First-principles data

When Ga₃Zr₂ in Immm, No. 71 (without spin polarization) is calculated with r²SCAN, the volume is 18 Å³/atom. Measurements on Ga3Zr2 (Fdd2) find a volume of 17.85 Å³/atom (diffraction).

When Mg4Ga3B6 in R-3m is calculated with r²SCAN, the volume is 12 Å³/atom.

When Na2CaP4O12 in P4/nbm is calculated with r²SCAN, the volume is 12 Å³/atom. Measurements on it find a volume of 11.83 Å³/atom (diffraction).

When BaPtP in P-6m2 is calculated with r²SCAN, the volume is 24 Å³/atom.

When AlOCl in Pmmn is calculated with r²SCAN, the volume is 15 Å³/atom. As measured, it has a volume of 16.71 Å³/atom (diffraction).

When CuCs₂HS₂ in P2₁/m, No. 11 is calculated with r²SCAN, the volume is 33 Å³/atom.

When CaUO₄ (calcium monouranate) in R-3m, No. 166 is calculated with r²SCAN+rVV10, the volume is 13 Å³/atom.

When SnThI₆ in P-31c, No. 163 is calculated with r²SCAN+rVV10, the volume is 43 Å³/atom.